DFT results

compound	symmetry	case	expt.	method	remark	result
GaAlSe3	R32	-	-	LDA	-	elastic constant C44 24.57 GPa; Poisson's ratio (Hill average) 0.316; longitudinal speed of sound in a polycrystal 4.694 km/s; transverse speed of sound in a polycrystal 2.437 km/s; elastic Debye temperature 296.9 K
α-GeSe	Pnma	sheet, 3 layers	GeSe (Pnma): band gap = 1.26 eV (nanostructure, 4 layers, diffuse reflectance)	HSE06@PBE	-	calculated band gap 1.4 eV
GaAlS₃	Cc	(010) surface, film 9.6 angstroms in thickness	-	HSE06@PBE	-	calculated band gap 3.1 eV
CdSb₄	P2₁/c	-	-	PBE	without LO-TO splitting	top optical phonon 169 cm-1
LiTl₂InF₆	Fm3̄m	Sn substitutional on In (Sn_In), 1/4 substitution	-	r2SCAN	-	net spin moment of the cell 1 μB; largest spin moment on one atom 0.182 μB
WTiRu2O8	Cmm2	F substituting for O (site 1 of 4), 12.5% F	-	PBE	-	lattice constant a 6.667 Å; lattice constant b 6.954 Å; lattice constant c 5.787 Å; mean distance from the doped site to its 3 nearest neighbours 2.196 Å; change in volume per atom 2.793 %
Hg₂AsI	R3m	(112̄0) surface, film 9.0 angstroms in thickness	-	LDA	-	electron affinity 4.1 eV
GeSiCSn	P3m1	(11-20) surface, 7.4 Å film	-	PBEsol	-	ionization energy 4.6 eV
Na₂CoRuO₄	C2/m	-	-	PBEsol	-	net moment 0.6 μB/atom
YMnAl	P4/nmm	(100) surface, film 8.4 angstroms in thickness	-	PBEsol	-	mean distance to the nearest neighbour 2.550 Å; distance between the film's outermost nuclei 6.491 Å; shortest distance between two atoms 2.399 Å
ordered Sc₀.₈In₀.₂N	C2/m	-	-	HSE03	-	calculated widest gap near the Fermi level 1.564 eV; calculated gap between filled and empty levels 1.564 eV
B1 YS	-	-	volume = 20.65 Å³/atom (diffraction)	LDA	-	volume 20 Å³/atom
VNbSe₄	P6̄m2	neutral vanadium monovacancy (v_V), supercell size: 24 atoms	-	PBE+D3(BJ)	-	density of states within about 0.4 eV of the Fermi level 0.704 states/eV per atom; net spin moment of the cell 0.003 μB; largest spin moment on one atom 0.000 μB
delta-TiH2	Fm-3m	neutral H vacancy, 48-atom cell, H-rich	-	LDA	doubtful: it includes the strain energy of another functional's geometry	defect formation energy 1.3 eV
AlBN₂	R3m	neutral Al monovacancy (V_Al), supercell size: 28 atoms	-	r2SCAN	-	mean outward shift of the defect site's first shell of neighbours 0.030 Å; largest shift of a host atom 0.160 Å
Ge₃C	R3m	(112̄0) surface, film 5.4 angstroms in thickness	-	PBE	-	density of states within about 0.2 eV of the Fermi level 0.437 states/eV per atom
Sb₂NbAsO₁₀	Amm2	-	-	PBE	-	density 4.264 g/cm³; mean distance to the nearest neighbour 1.844 Å; lattice constant a 6.929 Å; lattice constant b 6.891 Å; lattice constant c 9.321 Å; mean distance from Sb to its 5 nearest neighbours 1.948 Å
MoS₂	-	freestanding sheet	-	LAK	-	ionization energy 6.2 eV
ordered Ba₀.₅Sr₀.₅TiO₃	I4mm	-	-	PW91	-	mean electron mass 0.61 m_e
LiSbO2	P4mm	-	-	r2SCAN	-	hole mass (harmonic mean over directions) 0.997 m_e
In₅NP₂As₂	Cm	neutral In monovacancy (V_In) (site 5 of 5), supercell size: 30 atoms	-	PBEsol	doubtful	net spin moment of the cell 0.333 μB; largest spin moment on one atom 0.046 μB
NbWN₂Cl₂	Cm	-	-	LDA	-	density of states within about 0.2 eV of the Fermi level 0.296 states/eV per atom
beta-GaN	-	neutral Ga monovacancy (V_Ga), supercell size: 32 atoms	-	LDA	-	net spin moment of the cell 3 μB; largest spin moment on one atom 0.430 μB
Si₃CGe₂	I4̄m2	(100) surface, 7.3-Å-thick slab passivated with hydrogen	-	PBEsol	-	surface energy relative to the bulk and H2 molecules -0.205 J/m²